Crystal; Symmetry; Case; Functional; Remark; Result; experiment
InAgMgSe3; Cm; -; optB86b-vdW; doubtful: the gap is so narrow that the bands may be inverted; harmonic average of the effective mass of holes over crystal directions 0.852 mₑ; -
Ta2ScLuO8; C2; -; DFT (PBEsol); -; "polycrystalline shear wave velocity 2.884 km s⁻¹; Debye characteristic temperature from elastic data 428.5 K"; -
GaInS2Se; Cmc21; -2.25% [010] uniaxial strain, lateral dimensions fixed; r²SCAN+D3(BJ); -; "⟨dNN⟩ 2.349 Å; minimum first-shell coordination distance d_min of S 2.228 Å; d_max from S to its first coordination shell 2.705 Å"; -
ordered Cd0.25Mg0.75S; R-3m; -; DFT (PBEsol); without LO-TO splitting; highest optical phonon frequency at Γ 374 cm⁻¹; -
RhRbS2; R3m; -; SCAN; -; formation energy -0.92 eV atom⁻¹; -
In2TlSc3Te6; C2/m; -; DFT (PBEsol); -; volume per atom 29.4 Å^3/atom; -
B4P2AsSb; Pmm2; external pressure of 5 GPa; r2SCAN meta-GGA; -; volume per atom 13.2 Å^3/atom; -
CdZn4Se4Te; Imm2; -; PET-MAD-S 1.6 (machine-learned potential); -; volume per atom 25.0 Å^3/atom; -
AgLiCl2; I-42d; -; DFT (PBEsol); -; compression modulus 29 GPa; -
Cr3N2; R-3m; -; DFT (PBEsol); without LO-TO splitting; highest optical phonon frequency at Γ 651 cm⁻¹; -
Pb2HgCl4; C2/m; -; SOGGA11; doubtful: it includes the strain energy of another functional's geometry; formation energy -0.80 eV atom⁻¹; -
SnLa3P4; Pm-3m; -; HLE17; doubtful; density of electronic states g(E) within roughly 0.4 eV on either side of the Fermi level 0.285 states/eV per atom; -
Cd7SeTe6; R3m; -; DFT (PBEsol); -; volume per atom 33.3 Å^3/atom; -
In5N2P2As; R3m; -; HSE06 hybrid DFT; -; formation energy 0.03 eV atom⁻¹; -
Ag5H4F; C2/m; -; DFT (PBEsol); -; density of electronic states g(E) within roughly 0.2 eV on either side of the Fermi level 0.086 states/eV per atom; -
In4As2PSb; I-4; +1% biaxial strain in the (001) plane; r2SCAN meta-GGA; without LO-TO splitting; highest optical phonon frequency at Γ 291 cm⁻¹; -
CaScAu2Ga2; P-3m1; -; r2SCAN meta-GGA; without LO-TO splitting; highest optical phonon frequency at Γ 222 cm⁻¹; -
Cu3CdRh2; Cmmm; -; r²SCAN+D3(BJ); -; volume per atom 13.3 Å^3/atom; -
NbS2; P63/mmc; -; revTPSS; -; density of electronic states g(E) within roughly 0.4 eV on either side of the Fermi level 0.593 states/eV per atom; -
NbTiGe; I4/mmm; on the lattice of NbNiGe; DFT (PBEsol); -; c-axis resistivity scaling figure of merit (ρ0λ) 12.35 10⁻¹⁶ Ω m²; -
Al3NO3; R-3m; -; r2SCAN meta-GGA; -; calculated energy band gap 4.99 eV; -
anticotunnite Li2O; -; -1% [010] uniaxial strain; DFT (PBEsol); -; "lowest Γ-point phonon frequency excluding acoustic modes (imaginary reported as negative) 159.5 cm⁻¹; average high-frequency dielectric constant 3.094; long-wavelength index of refraction (isotropic average) 1.759"; "unstrained Li2O (Fm-3m): electronic permittivity = 2.68 (infrared reflectivity); unstrained Li2O (cubic, Fm-3m): refractive index = 1.644 (at 589 nm, 298 K)"
Al2ScYN4; P2/m; -; HSE06 hybrid DFT; -; calculated energy band gap 1.74 eV; -
PbPdF6; R-3; (0001) plane strained biaxially by -1%; optB88-vdW; -; calculated energy band gap 1.57 eV; -
ZnTiN2; I-42d; -; PET-OMat-S (machine-learned potential); -; "lowest Γ-point phonon frequency excluding acoustic modes (imaginary reported as negative) 149.2 cm⁻¹; average lattice thermal conductivity at 300 K 22.56 W m-1 K-1; lattice thermal conductivity perpendicular to the c axis at 300 K 22.15 W m-1 K-1; c-axis κ_lat at 300 K 23.37 W m-1 K-1; directionally averaged lattice thermal conductivity at 300 K without isotope scattering 23.29 W m-1 K-1"; -
ReWS3Te; P3m1; -; BEEF-vdW; -; volume per atom 20.7 Å^3/atom; -
CdK2SiO4; I-4; -; r²SCAN+D3(BJ)-ATM; -; volume per atom 15.5 Å^3/atom; -
Pb2Ge3C; Cm; at 6 GPa; DFT (PBEsol); without LO-TO splitting; highest optical phonon frequency at Γ 651 cm⁻¹; -
EuGe2-type BaSi2; -; (10-10) plane strained biaxially by +0.75%; DFT (PBEsol); without LO-TO splitting; highest optical phonon frequency at Γ 414 cm⁻¹; BaSi2 (orthorhombic, Pnma): highest zone-centre phonon = 486 cm⁻¹ (film, Raman microscopy)
Nb3WTa2; Amm2; -; PET-MAD-S 1.6 (machine-learned potential); -; lowest Γ-point phonon frequency excluding acoustic modes (imaginary reported as negative) 77.42 cm⁻¹; -
ordered Pb2GeS1.5Se1.5; C2/m; -; r2SCAN meta-GGA; -; volume per atom 26.2 Å^3/atom; -
AuCaP; P63/mmc; -; optB88-vdW; -; calculated energy band gap 0.00 eV; -